DFT results

CoVO3 in C2/m | r2SCAN+U | enthalpy of formation -1.97 eV/atom
AgBS2 in P-4m2 | HSEsol | enthalpy of formation -0.26 eV/atom
(C2H8N)2(Br2)Br2 in C2/m | vdW-DF2 | enthalpy of formation -0.23 eV/atom
Ni8Sr8O23 in P1 | r2SCAN+U | enthalpy of formation -1.88 eV/atom
Al2BeC2 in R-3m | DFT (r2SCAN) | enthalpy of formation -0.20 eV/atom
SiC in Pbca | DFT (r2SCAN) | enthalpy of formation -0.21 eV/atom; vs experiment: SiC (F-43m): formation enthalpy -73.1 kJ/mol, or -0.379 eV per atom (give or take 0.033, at 298 K)
CoO2 in P-31m | r2SCAN+rVV10 | enthalpy of formation -1.12 eV/atom
MoOsLiO6 in P42nm | r2SCAN+U | enthalpy of formation -1.71 eV/atom
Mo3As2O12 in P31m | DFT (PBE) | enthalpy of formation -1.70 eV/atom
VAg2LiS4 in I-4 | DFT (r2SCAN) | enthalpy of formation -0.74 eV/atom
ullmannite-type IrBiS | r2SCAN+D3 | enthalpy of formation -0.38 eV/atom
AuCs3S2 in R-3c | DFT (r2SCAN) | enthalpy of formation -1.13 eV/atom
palmierite-type Sr3P2O8 | DFT (PBE) | enthalpy of formation -2.88 eV/atom; vs experiment: formation enthalpy -980 kcal/mol, or -3.27 eV/atom (298 K)
La7As2Se6 in Fm-3m | DFT (r2SCAN) | enthalpy of formation -2.19 eV/atom
GaBi2CsO5 in C2/m | DFT (r2SCAN) | enthalpy of formation -1.56 eV/atom
CoBiO3 in Pcca | r2SCAN+U | enthalpy of formation -1.20 eV/atom
Co5Zr in P6/mmm | DFT (PBE) | enthalpy of formation -0.13 eV/atom
Ga2InOs in P42/mnm | DFT (PBE) | enthalpy of formation -0.10 eV/atom
Eu3SeF4 in R-3m | DFT (PBE) | enthalpy of formation -3.31 eV/atom
PbCO3 in R3m | r2SCAN+rVV10 | enthalpy of formation -1.52 eV/atom; vs experiment: PbCO3 (orthorhombic, Pnma): formation enthalpy -699.6 kJ/mol (298 K)
AlGaCdTe4 in I-4 | r2SCAN+rVV10 | enthalpy of formation -0.50 eV/atom
WZnPb2O6 in Cm | r2SCAN+rVV10 | enthalpy of formation -1.82 eV/atom
Ni6Mg2B in Fm-3m | DFT (PBEsol) | enthalpy of formation -0.27 eV/atom
V2PtBr6 in P-31m | r2SCAN+U+rVV10 | enthalpy of formation -0.81 eV/atom